Simulation summary

We ran PET-OMat-S (machine-learned potential) on CoNi$_{7}$ in No. 225 and found that its VRH shear modulus G is 95.26 GPa, its isotropic Young's modulus in the Voigt–Reuss–Hill (VRH) scheme is 245.7 GPa, its elastic stiffness constant C$_{11}$ is 272.5 GPa, its elastic stiffness constant C$_{12}$ is 155.8 GPa, its elastic stiffness constant C$_{44}$ is 132.3 GPa and its ν (Hill average) is 0.290.

We ran LAK on Pt2IrSi3 in P4/mmm (remark: doubtful: it includes the strain energy of another functional's geometry) and found that its enthalpy of formation is -0.1 eV/atom.

We ran PBEsol on Al$_{3}$P$_{2}$As in No. 44 (at 3 GPa) and found that its computed band gap E$_{g}$ is 1.3 eV.

We ran HISS on AgAuS$_{2}$ in No. 12 and found that its computed band gap E$_{g}$ is 1.5 eV.

When Hf$_{8}$Ir$_{2}$AgAu in No. 139 is calculated with PBEsol, the computed band gap E$_{g}$ is 0.0 eV.

When Nb$_{3}$Si$_{5}$As in No. 5 is calculated with r2SCAN+SOC, the volume per atom is 15 Å^3/atom.

We ran HSE06 on BaSr$_{2}$NiO$_{4}$ in No. 15 and found that its computed band gap E$_{g}$ is 3.3 eV.

When Al$_{2}$RuCu in No. 225 is calculated with r2SCAN+rVV10, the density of states within about 0.2 eV of the Fermi energy is 0.375 states/eV per atom, the average band velocity magnitude at E$_{F}$ is 7.259 10⁵ m/s, the free-carrier plasma energy averaged over all directions is 6.580 eV and the (ρλ)_avg over directions is 8.925 10⁻¹⁶ Ω m².

We ran PET-MAD-S 1.6 (machine-learned potential) on ordered Zr$_{1.5}$Ti$_{0.5}$N in No. 38 and found that its volume per atom is 15 Å^3/atom.

We ran PBEsol on Ge11Sn5 in P3m1 and found that its enthalpy of formation is 0.1 eV/atom.

We ran DD-r2SCANH on Ba$_{2}$Y$_{2}$AgAuSe$_{2}$Te$_{4}$ in No. 38 and found that its computed direct band gap is 1.987 eV.

When Ga5P4Sb in Imm2 is calculated with PBEsol (remark: doubtful), the electron band mass is 0.30 m0.

We ran WC on Y3Rh2Ag in P4/mmm (+1.5% biaxial strain in the (001) plane, other dimensions held) (remark: doubtful) and found that its density of states within about 0.2 eV of the Fermi energy is 0.736 states/eV per atom and its E$_{strained}$ − E$_{unstrained}$ is 5.560 meV per atom.

When ZrHfSe$_{2}$Te$_{2}$ in No. 10 (on the lattice of ZrTiSe2Te2) is calculated with r2SCAN+D3(BJ) (remark: without LO-TO splitting), the ω$_{max}$(Γ) is 244 1/cm.

When VTi$_{2}$SiC$_{4}$ in No. 156 (-1.5% uniaxial strain along [11-20], other dimensions held) is calculated with MS-PBEl, the density of states within about 0.2 eV of the Fermi energy is 0.285 states/eV per atom.

We ran PET-MAD-S 1.6 (machine-learned potential) on SnSiP2 in I-42d and found that its elastic stiffness constant C$_{11}$ is 103.3 GPa, its elastic stiffness constant C$_{12}$ is 55.69 GPa, its elastic stiffness constant C$_{13}$ is 31.70 GPa, its elastic stiffness constant C$_{33}$ is 49.89 GPa and its elastic stiffness constant C$_{44}$ is 21.34 GPa.

We ran r2SCAN on TiHf$_{3}$Mo$_{2}$C$_{3}$ in No. 156 and found that its enthalpy of formation is -0.6 eV/atom.

As measured, Pt2Si (I4/mmm) has a volume of 15.49 Å³/atom (diffraction). We ran HSE06 on Pt2Si in I4/mmm and found that its volume per atom is 15 Å^3/atom.

When TiCo2Ga in Fm-3m (+4.5% biaxial strain in the (001) plane, other dimensions held) is calculated with r2SCAN-L, the density of states within about 0.2 eV of the Fermi energy is 0.428 states/eV per atom, the average band velocity magnitude at E$_{F}$ is 3.264 10⁵ m/s, the spin polarisation in the vicinity of the Fermi level is 78.89 %, the largest atomic spin magnetic moment is 0.753 Bohr magnetons, the E$_{strained}$ − E$_{unstrained}$ is 50.42 meV per atom and the mean in-plane normal stress in the tension-positive convention is 14.82 GPa.

When Ba$_{2}$GaSbO$_{6}$ in No. 225 is calculated with r2SCAN (remark: without LO-TO splitting), the ω$_{max}$(Γ) is 720 1/cm.

When ZrTa$_{2}$Nb$_{3}$ in No. 123 is calculated with optB86b-vdW, the volume per atom is 19 Å^3/atom.

We ran r2SCAN-L on HfNiP in No. 187 (+1.2% biaxial strain in the (0001) plane) and found that its density of states within about 0.2 eV of the Fermi energy is 0.555 states/eV per atom, its average band velocity magnitude at E$_{F}$ is 4.101 10⁵ m/s, its E$_{strained}$ − E$_{unstrained}$ is 4.396 meV per atom and its mean in-plane normal stress in the tension-positive convention is 4.455 GPa.

When Bi$_{4}$Se$_{3}$O$_{4}$ in No. 38 (-2.4% biaxial strain in the (010) plane) is calculated with r2SCAN (remark: without LO-TO splitting), the ω$_{max}$(Γ) is 424 1/cm.

Experimentally, unstrained SnS2 (P-3m1) has a highest zone-centre phonon of 339 cm⁻¹ (single crystal, room-temperature far-infrared reflectivity). When SnS$_{2}$ (tin disulfide) in No. 227 (-1.2% uniaxial strain along [001]) is calculated with PBEsol (remark: without LO-TO splitting), the ω$_{max}$(Γ) is 316 1/cm.

We ran PBEsol on Au$_{3}$NbSeTe$_{3}$ in No. 160 and found that its volume per atom is 29 Å^3/atom.

When Ba4Ge3O10 in I4/mmm (-0.75% uniaxial strain along [110]) is calculated with rigid-ion Morse (force field), the softest optical mode frequency at q = 0 (negative if unstable) is 61.86 1/cm.

When Ca$_{2}$LaTaO$_{6}$ in No. 12 is calculated with PBEsol, the transverse elastic wave velocity in the polycrystal is 2.989 km s⁻¹ and the θ$_{D}$ from elastic constants is 413.4 K.

We ran HSE06 on stannite Ag$_{2}$CoSnS$_{4}$ (+0.8% biaxial strain in the (100) plane) and found that its cell parameter along the c axis is 12.25 Å, its theoretical density is 4.683 g/cm³, its mean nearest-neighbour (NN) spacing is 2.413 Å, its minimum first-shell distance around S is 2.350 Å, its longest S bond length in the first coordination shell is 2.570 Å and its out-of-plane strain ε$_{⊥}$ for the (100) orientation is -1.161 %.

When Cd4Zn3Te7 in R3m is calculated with Stillinger-Weber (force field), the VRH shear modulus G is 20.35 GPa, the isotropic Young's modulus in the Voigt–Reuss–Hill (VRH) scheme is 53.45 GPa, the elastic stiffness constant C$_{11}$ is 82.22 GPa, the elastic stiffness constant C$_{12}$ is 35.79 GPa, the elastic stiffness constant C$_{13}$ is 30.30 GPa and the elastic stiffness constant C$_{33}$ is 73.98 GPa.

When Fe$_{2}$CoSn in No. 216 is calculated with r2SCAN, the density of states within about 0.2 eV of the Fermi energy is 0.819 states/eV per atom, the average band velocity magnitude at E$_{F}$ is 3.205 10⁵ m/s, the spin polarisation in the vicinity of the Fermi level is -57.90 % and the largest atomic spin magnetic moment is 2.950 Bohr magnetons.

When MgZn2SSe2 in Cmc21 is calculated with r2SCAN+SOC (remark: doubtful: it includes the strain energy of another functional's geometry), the enthalpy of formation is -1.1 eV/atom.

In experiments on SrSi2 (I41/amd), the formation enthalpy is -120.9 kJ/mol (298 K, Knudsen effusion mass spectrometry and weight loss). We ran r2SCAN on beta-SrSi2 in I41/amd and found that its enthalpy of formation is -0.4 eV/atom.